With PBEsol, we obtain for Cs$_{3}$TeO$_{3}$F$_{3}$ (space group No. 146) a theoretical minimum vertical band gap of 2.776 eV.

Calculations on orthorhombic CaZrO$_{3}$ (space group No. 62) (biaxially strained by +1.6% in the (010) plane) with SevenNet-l3i5+D3(BJ) (machine-learned potential) yield a volume per atom of 13.3 A^3/atom. Measurements on unstrained CaZrO3 (Pnma) find a volume of 12.87 Å³/atom (diffraction).

With r2SCAN+D3(BJ), we obtain for C$_{6}$H$_{6}$BIO$_{2}$ (space group No. 2) (P = 0.5 GPa) a volume per atom of 11.2 A^3/atom. Experiment gives C6H6BIO2 (P-1) at ambient pressure a volume of 12.37 Å³/atom (193 K, diffraction).

Calculations on K2PbMnV2O8 (space group P-3m1) with r2SCAN (remark: doubtful) yield a hole conductivity effective mass (directional harmonic mean) of 6.160 m_e.